First-principles data

## ZrTiNbN3 [Imm2], (010) surface, 8.8 Å film
DFT-PBE results
work function Φ: 2.7 eV

## AlCr$_{2}$, (110)-oriented film, about 8 Å thick, with silicon in place of the outermost aluminum
DFT (LDA) results
work function Φ: 4.8 eV

## Mn2CuAl [Pmmm], (110) surface, 6.4 Å film
DFT-PBEsol results
work function Φ: 4.6 eV

## FeB-type HfSi [Pnma, #62], (100) face, 13.7 Å thick
DFT-r2SCAN results
work function Φ: 2.7 eV

## orthorhombic PtSi [Pnma, #62], (001) face, 9.0 Å thick
DFT-PBE results
work function Φ: 4.8 eV
lab value: PtSi (Pnma): work function 5.4 eV (approximate mid-value of reported values)

## TiZrN$_{2}$ [R$\bar{3}$m, #166], (10$\bar{1}$0) face, 5.3 Å thick
optB86b-vdW results
work function Φ: 4.0 eV

## SnZrS$_{4}$ [P2/m, #10], atomically thin sheet, layer count 2
DFT (LDA) results
remark: doubtful
work function Φ: 6.7 eV

## HfVS$_{4}$ [P2/m, #10], atomically thin sheet, 1 monolayer
r²SCAN+rVV10 results
work function Φ: 6.2 eV

## PdCo [R$\bar{3}$m, #166], (11$\bar{2}$0) face, 5.4 Å thick
DFT-PBE results
work function Φ: 4.5 eV

## MnP-type IrSi, (001) face, 12.5 Å thick
DFT-PBEsol results
work function Φ: 4.9 eV
lab value: IrSi (Pnma): work function 5.08 eV (photoemission in UHV)

## TiPt, (100) film, about 9 Å thick
DFT-r2SCAN results
work function Φ: 4.4 eV

## bcc W, (110) face, 11.3 Å thick
DFT (LDA) results
work function Φ: 5.0 eV
lab value: work function 5.25 eV ((110) face, clean surface)

## hcp Ti, (0001) face, 6.9 Å thick
DFT-PBEsol results
work function Φ: 4.6 eV
lab value: work function 4.45 eV (hcp, (0001) face)

## SnZrTe$_{4}$, atomically thin sheet
DFT-PBE results
work function Φ: 5.2 eV

## NiSi$_{2}$, (111)-oriented film, about 12 Å thick, with titanium in place of the outermost silicon
revPBE results
work function Φ: 2.3 eV

## ZnCoFeCr [F$\bar{4}$3m, #216], (110) face, 8.2 Å thick
DFT (LDA) results
remark: doubtful
work function Φ: 4.5 eV

## Pd [Fm-3m], (001) surface, 17.7 Å film
DFT-PBE results
work function Φ: 5.1 eV
lab value: Pd (Fm-3m): work function 5.22 eV (polycrystal, photoelectric effect)

## hcp Zn [P63/mmc], (10-10) surface, 11.3 Å film
DFT-PBEsol results
work function Φ: 4.4 eV
lab value: Zn (P63/mmc): work function 4.3 eV (value at 0 K)

## CuAuSb [Pmm2, #25], (010) face, 10.5 Å thick
DFT-PBEsol results
work function Φ: 4.8 eV

## Pd$_{2}$Hf, (110)-oriented film, roughly 10 angstroms thick
DFT-PBE results
work function Φ: 4.3 eV

## VTiO$_{4}$ [P$\bar{4}$2$_{1}$m, #113], (100) face, 9.1 Å thick
PW91 results
remark: doubtful
work function Φ: 5.5 eV

## PtTaAs$_{2}$Br$_{2}$ [Pm, #6], atomically thin sheet, layer count 2
DFT (LDA) results
remark: doubtful
work function Φ: 5.2 eV

## hR6-CaSi$_{2}$, (11$\bar{2}$0) face, 3.8 Å thick
DFT-PBEsol results
work function Φ: 3.6 eV

## Co [Fm$\bar{3}$m, #225], (001) face, 8.7 Å thick
DFT-PBE results
work function Φ: 4.6 eV
lab value: Co (fcc, Fm-3m): work function 5 eV

## hcp Fe, (11$\bar{2}$0) face, 7.3 Å thick
DFT-PBE results
remark: doubtful
work function Φ: 3.9 eV
lab value: Fe (Im-3m): work function 4.7 eV (approximate value, photoelectric)

## Pb$_{2}$W [P6$_{2}$22, #180], (0001) face, 5.1 Å thick
DFT-PBE results
work function Φ: 4.0 eV

## BiNbCl [P3m1, #156], atomically thin sheet, layer count 4
DFT-PBE results
remark: doubtful
work function Φ: 3.7 eV

## MoW$_{2}$Si$_{6}$ [C222, #21], (001) face, 6.6 Å thick
HSEsol results
work function Φ: 4.5 eV

## HfGe$_{2}$ [Cmcm, #63], (001) face, 3.8 Å thick
DFT-PBE results
work function Φ: 4.3 eV

## NiCoGeSi [Pmn2$_{1}$, #31], (010) face, 15.9 Å thick
DFT-PBE results
work function Φ: 4.7 eV

## L10 CuAu [P4/mmm, #123], (110) face, 12.3 Å thick
DFT-PBE results
work function Φ: 4.9 eV

## In$_{2}$Ni$_{3}$Sb$_{2}$ [C2/m, #12], (001) face, 15.4 Å thick
WC results
work function Φ: 4.3 eV